DFT results

Calculations on monoclinic nitrogen dioxide (space group P21/c) (at 2 GPa) with rVV10 (remark: without LO-TO splitting) yield a highest-frequency Γ mode without LO–TO splitting of 1687 cm-1. In the lab, NO2 (Im-3) at ambient pressure shows a highest zone-centre phonon of 1724 cm⁻¹ (Raman).

Calculations on Ta5Zn (space group P-62m) with PBEsol (remark: without LO-TO splitting) yield a highest-frequency Γ mode without LO–TO splitting of 184 cm-1.

Calculations on Au2CdSiSeTe3 (space group Cm) with BEEF-vdW (remark: without LO-TO splitting) yield a highest-frequency Γ mode without LO–TO splitting of 356 cm-1.

With PET-OMat-S (machine-learned potential), we obtain for ZrNb2CN2 (space group Imm2) (remark: without LO-TO splitting) a highest-frequency Γ mode without LO–TO splitting of 625 cm-1.

Calculations on TaNb2Mo5 (space group I4/mmm) (-1.5% biaxial strain in the (001) plane, other dimensions held) with r2SCAN (remark: without LO-TO splitting) yield a highest-frequency Γ mode without LO–TO splitting of 270 cm-1.

With PET-OMAD-S (machine-learned potential), we obtain for TiAuZnIn (space group F-43m) (remark: without LO-TO splitting) a highest-frequency Γ mode without LO–TO splitting of 163 cm-1.

With r2SCAN, we obtain for LiLuC2O6 (space group R-3) (remark: without LO-TO splitting) a highest-frequency Γ mode without LO–TO splitting of 1448 cm-1.

With r2SCAN, we obtain for Ba4N2HI (space group R-3m) (+1.5% uniaxial strain along [0001]) (remark: without LO-TO splitting) a highest-frequency Γ mode without LO–TO splitting of 698 cm-1.